Computed values

[SevenNet-l3i5 (machine-learned potential)] KNi2Se2 (I4/mmm): volume = 20.4 Å³ per atom; vs observed: volume 20.49 Å³/atom (300 K, diffraction)
[EAM (force field)] TiW2 (C2/m): volume = 16.5 Å³ per atom
[GGA-PBEsol] TlIn2P3 (P3m1): volume = 26.0 Å³ per atom
[rev-vdW-DF2] SnHfO3 (R-3): volume = 17.2 Å³ per atom
[PET-OMAD-S (machine-learned potential)] chalcopyrite CdSnAs2 (I-42d): volume = 28.0 Å³ per atom
[MACE-MPA-0 (machine-learned potential)] GaAlO3 (Cm): volume = 10.3 Å³ per atom
[SevenNet-0 (machine-learned potential)] CdHgSTe (R3m): volume = 31.6 Å³ per atom
[r2SCAN meta-GGA] Hg3S2Te (P3m1): volume = 29.0 Å³ per atom